Within r²SCAN shifted to the HSE06 gap, LaGaTiO5 (lanthanum gallium titanium oxide) [C2/c] is found to have a refractive index n (λ → ∞) of 2.07, a high-frequency relative permittivity of 4.27, a refractive index at 589 nm of 2.12, a birefringence Δn at long wavelengths of 0.053, an optical anisotropy Δn (589 nm) of 0.063 and an Abbe number (ν_d) of 27. Within r²SCAN+U shifted to the HSE06 gap, MgMn5O7F [R3m] is found to have a refractive index n (λ → ∞) of 2.08, a high-frequency relative permittivity of 4.34, a refractive index at 589 nm of 2.22, a birefringence Δn at long wavelengths of 0.093, an optical anisotropy Δn (589 nm) of 0.127 and a threshold energy for direct absorption of 1 per micrometer of 2.52 eV. BaPb2GeCl8 [P2/m] was studied in r²SCAN shifted to the HSE06 gap+SOC, where its refractive index n (λ → ∞) equals 2.07, its high-frequency relative permittivity equals 4.29, its refractive index at 589 nm equals 2.15, its birefringence Δn at long wavelengths equals 0.047, its optical anisotropy Δn (589 nm) equals 0.051 and its Abbe number (ν_d) equals 18. Hg3PaSe2F6 [C2/m] was studied in r²SCAN+rVV10 shifted to the HSE06 gap, where its refractive index n (λ → ∞) equals 2.53, its high-frequency relative permittivity equals 6.38, its refractive index at 589 nm equals 2.49, its birefringence Δn at long wavelengths equals 0.378, its optical anisotropy Δn (589 nm) equals 0.610 and its threshold energy for direct absorption of 1 per micrometer equals 0.99 eV. Within r²SCAN shifted to the HSE06 gap, LiAlP4O12 [Pbcn] is found to have a refractive index n (λ → ∞) of 1.53, a high-frequency relative permittivity of 2.33, a refractive index at 589 nm of 1.53, a birefringence Δn at long wavelengths of 0.016, an optical anisotropy Δn (589 nm) of 0.017 and an Abbe number (ν_d) of 89. Within r²SCAN+rVV10 shifted to the HSE06 gap, C4H4O4N2 [P21/c] is found to have a refractive index n (λ → ∞) of 1.98, a high-frequency relative permittivity of 3.92, a refractive index at 589 nm of 2.20, a birefringence Δn at long wavelengths of 0.951, an optical anisotropy Δn (589 nm) of 1.317 and an Abbe number (ν_d) of 3.9. potassium hexabromoniobate(IV) [P21/c] was studied in r²SCAN+rVV10 shifted to the HSE06 gap, where its refractive index n (λ → ∞) equals 2.06, its high-frequency relative permittivity equals 4.25, its refractive index at 589 nm equals 1.92, its birefringence Δn at long wavelengths equals 0.068, its optical anisotropy Δn (589 nm) equals 0.080 and its threshold energy for direct absorption of 1 per micrometer equals 1.45 eV. Within r²SCAN+rVV10 shifted to the HSE06 gap, C2H4N4O3S [P21/c] is found to have a refractive index n (λ → ∞) of 1.78, a high-frequency relative permittivity of 3.15, a refractive index at 589 nm of 1.81, a birefringence Δn at long wavelengths of 0.446, an optical anisotropy Δn (589 nm) of 0.484 and an Abbe number (ν_d) of 30. CuScS2 [Pnma] was studied in r²SCAN shifted to the HSE06 gap, where its refractive index n (λ → ∞) equals 2.83, its high-frequency relative permittivity equals 7.99, its refractive index at 589 nm equals 3.21, its birefringence Δn at long wavelengths equals 0.162, its optical anisotropy Δn (589 nm) equals 0.269 and its threshold energy for direct absorption of 1 per micrometer equals 2.55 eV. C12H7Cl2NO6 [Pc] was studied in r²SCAN+rVV10 shifted to the HSE06 gap, where its refractive index n (λ → ∞) equals 1.85, its high-frequency relative permittivity equals 3.44, its refractive index at 589 nm equals 1.97, its birefringence Δn at long wavelengths equals 0.497, its optical anisotropy Δn (589 nm) equals 0.662 and its threshold energy for direct absorption of 1 per micrometer equals 2.34 eV. Within r²SCAN shifted to the HSE06 gap, Tl2SrNpF8 [Pmmm] is found to have a refractive index n (λ → ∞) of 1.66, a high-frequency relative permittivity of 2.75, a refractive index at 589 nm of 1.68, a birefringence Δn at long wavelengths of 0.016, an optical anisotropy Δn (589 nm) of 0.018 and an Abbe number (ν_d) of 44. Measurements on Sr2TiO4 (I4/mmm) find an electronic permittivity of 4.5 (powder, infrared reflectivity fit). Within r²SCAN shifted to the HSE06 gap, strontium orthotitanate [P21/c] is found to have a refractive index n (λ → ∞) of 1.87, a high-frequency relative permittivity of 3.48, a refractive index at 589 nm of 1.90, a birefringence Δn at long wavelengths of 0.050, an optical anisotropy Δn (589 nm) of 0.054 and an Abbe number (ν_d) of 39. lanthanum rhodate [Cmcm] was studied in r²SCAN shifted to the HSE06 gap, where its refractive index n (λ → ∞) equals 2.52, its high-frequency relative permittivity equals 6.33, its refractive index at 589 nm equals 2.66, its birefringence Δn at long wavelengths equals 0.194, its optical anisotropy Δn (589 nm) equals 0.239 and its threshold energy for direct absorption of 1 per micrometer equals 2.70 eV. Bi3InS6 (bismuth indium sulfide) [Cmc21] was studied in r²SCAN shifted to the HSE06 gap+SOC, where its refractive index n (λ → ∞) equals 3.49, its high-frequency relative permittivity equals 12.1, its refractive index at 589 nm equals 4.59, its birefringence Δn at long wavelengths equals 0.098, its optical anisotropy Δn (589 nm) equals 0.140 and its threshold energy for direct absorption of 1 per micrometer equals 1.61 eV. SmTb2YN4 (samarium terbium yttrium nitride) [P2/m] was studied in r²SCAN shifted to the HSE06 gap, where its refractive index n (λ → ∞) equals 3.20, its high-frequency relative permittivity equals 10.3, its refractive index at 589 nm equals 2.86, its birefringence Δn at long wavelengths equals 0.011, its optical anisotropy Δn (589 nm) equals 0.002 and its threshold energy for direct absorption of 1 per micrometer equals 1.00 eV. Within r²SCAN shifted to the HSE06 gap, AgZnRhF6 (silver zinc rhodium fluoride) [P-31c] is found to have a refractive index n (λ → ∞) of 1.68, a high-frequency relative permittivity of 2.81, a refractive index at 589 nm of 1.71, a birefringence Δn at long wavelengths of 0.024, an optical anisotropy Δn (589 nm) of 0.021 and an Abbe number (ν_d) of 23.